compound; symmetry; system; method; remark; result; measured
orthorhombic Ti2SrBaO6; Imm2, No. 44; (010) biaxial strain, ε = +2.4%; rigid-ion Morse (force field); doubtful; "energy relative to the unstrained cell 9.472 meV/atom; mean in-plane stress, positive in tension 4.929 GPa"; -
vacancy-ordered double perovskite ZrRb2Cl6; -; -; DFT-r2SCAN; -; volume 29.5 Å³/atom; volume = 29.29 Å³/atom (diffraction)
SnTiHf2S8; -; 2D sheet, under an in-plane biaxial strain of +3.2%; DFT-HSE06; -; electron affinity 5.53 eV; -
tetragonal AgCo2; I4/mcm, No. 140; -; EAM (force field); without LO-TO splitting; top optical phonon 296 cm-1; -
trigonal ordered Ge0.625Si0.375; P3m1, No. 156; +1.2% uniaxial deformation along [1-100]; DFT-PBEsol; -; lowest optical phonon at the zone centre (negative if imaginary) 50.30 cm⁻¹; -
tetragonal Zn2Na2CSe; P4mm, No. 99; -1.2% uniaxial deformation along [001]; HSE06@PBE; -; calculated band gap 1.26 eV; -
orthorhombic ordered YMg1.5Zn2.5; Amm2, No. 38; -; DFT-r2SCAN; -; volume 20.4 Å³/atom; -
MgCdCl4; P2/m; -; PBE+D3(BJ); without LO-TO splitting; top optical phonon 300 cm-1; -
monoclinic H4CaMgO4; C2/m, No. 12; -; HSE06@PBE; -; calculated band gap 5.91 eV; -
tetragonal ordered Hf0.5Ti0.5Se2; I41/amd, No. 141; -; DFT-HSE06; -; calculated smallest direct gap 1.630 eV; -
2H-SiC; -; at a pressure of 10 GPa; DFT-r2SCAN; -; volume 9.9 Å³/atom; SiC (P63mc) at ambient pressure: volume = 10.34 Å³/atom (diffraction)
La2AuCuSe4; Pma2; -; DFT-PBEsol; -; hole mass (harmonic mean over directions) 0.914 m_e; -
orthorhombic GaIn2N2Sb; Imm2, No. 44; -; DFT-PBEsol; -; volume 18.8 Å³/atom; -
hexagonal MoSeTe; P63mc, No. 186; -; PBE+D3(BJ); -; volume 21.7 Å³/atom; -
GaGe2SbS5; -; 2D sheet, at the lattice parameters of ScGe2SbS5; DFT-PBEsol; -; mean electron mass 0.19 m_e; -
cubic perovskite SrCoO3; Pm-3m; +2% biaxial strain in the (111) plane, other dimensions held; SevenNet-l3i5 (machine-learned potential); -; "energy relative to the unstrained cell 7.990 meV/atom; mean in-plane stress, positive in tension 5.545 GPa"; -